crystal  symmetry  case  method  MLIP-BTE fraction of phonon thermal conductivity arising from intermode tunneling at 300 K [%]  fractional four-phonon scattering rate Γ_4/Γ_tot of heat-carrying phonons at 300 K from the Boltzmann transport equation (BTE) using an ML interatomic potential [%]  phonon mean free path at 50% cumulative lattice thermal conductivity at 300 K (BTE, machine-learning potential) [nm]  aa component of the lattice thermal conductivity tensor at 300 K (phonon Boltzmann equation, ML interatomic potential) [W/(m·K)]  lattice thermal conductivity along the b axis at 300 K from the Boltzmann transport equation with a machine-learning potential [W/(m·K)]  c-axis phonon thermal conductivity κ_ph at T = 300 K (Boltzmann transport equation, MLFF) [W/(m·K)]  experimental value
forsterite (magnesium orthosilicate)  -  temperature: 300, grain: 20  Boltzmann equation in PET-MAD, on a structure that the potential relaxed and DFT didn't  5.16  4.9  26.1  5.84  11.07  12.79  thermal conductivity = 3 W/(m K) (forsterite, ceramic, 298 K), thermal conductivity = 3.336 W/(m K) (forsterite, ceramic)
calcium-ferrite-type CaCo2O4  -  temperature: 300  Boltzmann equation in PET-MAD, on a structure that the potential relaxed and DFT didn't  1.92  3.7  63.6  16.98  47.04  19.62  -
monoclinic Ge1 N3 P1  P21  temperature: 300  Boltzmann equation in PET-MAD, on a structure that the potential relaxed and DFT didn't  0.15  3.9  261.7  51.85  54.40  44.50  -
monoclinic Ag1 Cu1 O2  C2/m  temperature: 300  Boltzmann equation in PET-OMat, on a structure that the potential relaxed and DFT didn't  0.48  15.8  32.1  2.04  44.14  17.01  -
Ca2Ti3O8  C2/m  temperature: 300  Boltzmann equation in PET-MAD, on a structure that the potential relaxed and DFT didn't  24.51  15.8  12.7  2.92  3.74  3.93  -
orthorhombic magnesium silicon nitride  Pna21  temperature: 300  Boltzmann equation in PET-MAD, on a structure that the potential relaxed and DFT didn't  0.69  1.9  181.3  46.42  49.73  49.53  -
rhombohedral Mg3 O6 W1  R-3  temperature: 300  Boltzmann equation in PET-MAD, on a structure that the potential relaxed and DFT didn't  22.68  6.9  18.1  3.36  3.36  3.47  -
orthorhombic N4 Pb1 Si1 Zn2  Pmn21  temperature: 300  Boltzmann equation in PET-MAD, on a structure that the potential relaxed and DFT didn't  0.52  4.5  411.0  23.97  21.28  25.31  -
BeAl2SiN4  Pc  temperature: 300  Boltzmann equation in PET-MAD, on a structure that the potential relaxed and DFT didn't  0.19  1.4  219.8  115.43  99.67  106.04  -
monoclinic Al1 O3 Rh1  P21/m  temperature: 300  Boltzmann equation in PET-MAD, on a structure that the potential relaxed and DFT didn't  0.78  5.1  117.0  20.23  50.59  22.47  -
cubic O6 Sc1 Y3  Ia-3  temperature: 300, grain: 20  Boltzmann equation in PET-MAD, on a structure that the potential relaxed and DFT didn't  10.38  2.1  65.8  8.21  8.21  8.21  -
monoclinic Al1 In2 P3  Cc  temperature: 300  Boltzmann equation in PET-MAD, on a structure that the potential relaxed and DFT didn't  0.45  10.1  492.7  23.06  19.05  24.12  -
Mg2InSbO6  R3  temperature: 300  Boltzmann equation in PET-MAD, on a structure that the potential relaxed and DFT didn't  1.84  3.0  76.2  12.35  12.35  12.74  -
trirutile magnesium tantalate  -  temperature: 300  Boltzmann equation in PET-MAD, on a structure that the potential relaxed and DFT didn't  16.97  12.7  7.8  3.73  3.73  3.96  -
cubic zinc gallate  Fd-3m  temperature: 300  Boltzmann equation in PET-OMat, on a structure that the potential relaxed and DFT didn't  4.00  4.0  107.1  18.52  18.52  18.52  thermal conductivity = 22.9 W/(m K) (single crystal, 295 K, 2-omega method), thermal conductivity = 22.1 W/(m K) (spinel, single crystal, 298 K)
MgB2O4  C2/c  temperature: 300  Boltzmann equation in PET-MAD, on a structure that the potential relaxed and DFT didn't  3.00  8.0  24.8  13.48  16.79  26.28  -
beta-boron oxide  Cmc21  temperature: 300, grain: 20  Boltzmann equation in PET-MAD, on a structure that the potential relaxed and DFT didn't  0.31  2.1  144.5  111.78  96.89  103.64  B2O3 (amorphous): thermal conductivity = 0.52 W/(m K) (298 K, hot-wire), thermal conductivity = 0.58 W/(m K) (300 K)
orthorhombic magnesium germanium nitride  Pna21  temperature: 300  Boltzmann equation in PET-MAD, on a structure that the potential relaxed and DFT didn't  0.38  1.7  263.9  61.13  59.90  67.65  -
monoclinic As1 N1 Sr2 Zn1  P21/m  temperature: 300  Boltzmann equation in PET-MAD, on a structure that the potential relaxed and DFT didn't  3.44  8.5  22.2  2.96  4.91  2.52  -
K2Ni3Ge5O14  P-1  temperature: 300  Boltzmann equation in PET-OMat, on a structure that the potential relaxed and DFT didn't  35.38  11.7  4.4  1.32  1.29  1.42  -
tetragonal zinc tin arsenide  I-42d  temperature: 300  Boltzmann equation in PET-MAD, on a structure that the potential relaxed and DFT didn't  1.26  10.0  204.5  18.34  18.34  17.72  thermal conductivity = 7.4 W/(m K) (298 K)
Mg2Si  Fm-3m  temperature: 300  Boltzmann equation in PET-MAD, on a structure that the potential relaxed and DFT didn't  1.00  7.0  25.8  11.71  11.71  11.71  thermal conductivity = 7.9 W/(m K) (298 K, lattice part), thermal conductivity = 7.78 W/(m K) (300 K)
InSiS3  P-31m  temperature: 300  Boltzmann equation in PET-MAD, on a structure that the potential relaxed and DFT didn't  3.24  4.4  91.2  6.74  6.74  1.74  -
monoclinic Ag2 Al2 S3 Te1  C2  temperature: 300  Boltzmann equation in PET-MAD, on a structure that the potential relaxed and DFT didn't  15.00  22.6  9.4  1.00  0.78  0.88  -
monoclinic Ga4 O8 Ti1  C2/m  temperature: 300  Boltzmann equation in PET-MAD, on a structure that the potential relaxed and DFT didn't  7.84  9.7  18.1  3.70  13.52  4.70  -
cubic magnesium selenide  Fm-3m  temperature: 300, grain: 20  Boltzmann equation in PET-MAD, on a structure that the potential relaxed and DFT didn't  1.08  17.6  71.0  10.22  10.22  10.22  -
MgCdZn2Te4  I-42m  temperature: 300  Boltzmann equation in PET-MAD, on a structure that the potential relaxed and DFT didn't  0.93  18.6  176.8  7.90  7.90  7.04  -
cubic gallium phosphide  -  temperature: 300  Boltzmann equation in PET-MAD, on a structure that the potential relaxed and DFT didn't  0.70  19.5  613.4  88.39  88.39  88.39  thermal conductivity = 110 W/(m K) (300 K), thermal conductivity = 100 W/(m K) (300 K)
tetragonal Cs2 Sn1 Te4 Zn1  I-42m  temperature: 300, grain: 20  Boltzmann equation in PET-MAD, on a structure that the potential relaxed and DFT didn't  6.77  12.9  10.1  0.63  0.63  1.74  -
tetragonal copper indium diselenide  P-4m2  temperature: 300  Boltzmann equation in PET-MAD, on a structure that the potential relaxed and DFT didn't  1.19  21.7  167.9  7.50  7.50  6.24  CuInSe2 (I-42d): thermal conductivity = 3.7 W/(m K) (298 K), thermal conductivity = 0.086 W/(cm K), or 8.6 W/(m K) (273 K)
trigonal Ba4 O9 Ta2  P321  temperature: 300  Boltzmann equation in PET-MAD, on a structure that the potential relaxed and DFT didn't  42.99  16.0  16.5  0.91  0.91  0.99  -